Ag1 Cu1 Ge1 Hg1 Te4 (I-4)
functional: HSE06+D3
magnetic moment: 0.00 Bohr magnetons per atom

C2 Hf1 Ta1 (R-3m)
functional: r2SCAN+rVV10
modulus of rigidity (G): 224 GPa
elastic modulus: 537 GPa
observed: C2 Hf1 Ta1 (alloy, Fm-3m): Young's modulus = 549 GPa (95.7% dense)

C40 niobium digermanide
functional: r²SCAN
minimum anti-site pair energy: 4.05 eV

chromium(III) tantalate (Cmmm)
functional: r2SCAN+U
computed E<sub>g</sub>^dir: 1.41 eV
observed: CrTaO4 (alloy, P42/mnm): band gap = 2.82 eV (UV-vis diffuse reflectance)

K2PtSe2 (Immm), As on Se's site
functional: r2SCAN+rVV10, against HSE06's band edges
distance of the deepest charge transition level from the closer band edge: 0.64 eV
dopant acceptor ionisation energy from the valence-band edge: 1.36 eV

Al1 In2 P3 (Imm2)
functional: r2SCAN+rVV10
ΔE<sub>f</sub>: -0.47 eV atom⁻¹

In2 S4 Te1 (I4/m)
functional: HSE
computed energy band gap: 2.39 eV

Hf4 In1 S8 (0001) surface (R-3m)
functional: r2SCAN+rVV10
workfunction: 4.08 eV

Mo1 Pt7 Rh16 (111) surface (Cm)
functional: r²SCAN
E<sub>surf</sub>: 2.50 J/m²

Cu2HgSiTe3S (Cm), (010) surface
functional: RPBE
remark: relaxed again to a volume 10% larger than its try's
hydrogen adsorption energy calculated with the RPBE functional: 0.68 eV

Ca1 Cu2 O4 (I4<sub>1</sub>/a), element: Cu
functional: PBEsol+U+V (U and V by linear response)
largest magnetic moment on any atom calculated with PBEsol+U+V: 0.00 Bohr magnetons

Li3ScO3 (P-31m)
functional: r²SCAN
modulus of rigidity (G): 78 GPa
elastic modulus: 189 GPa

Ag3 Mg4 Tl1 (P4/mmm)
functional: r²SCAN
atomic volume: 19.5 Å³ per atom

N5 Ti4 (001) surface (I4/m)
functional: r²SCAN
r²SCAN adsorption energy E<sub>ads</sub> of molecularly adsorbed H<sub>2</sub>: -0.09 eV

K2 Sb2 Se6 Sn1 (P-3)
functional: HSE
computed E<sub>g</sub>^dir: 1.66 eV
bandgap calculated with spin–orbit coupling (SOC): 1.22 eV

La2 O5 Zr1 (C2/c)
functional: r²SCAN
magnetic moment: 0.00 Bohr magnetons per atom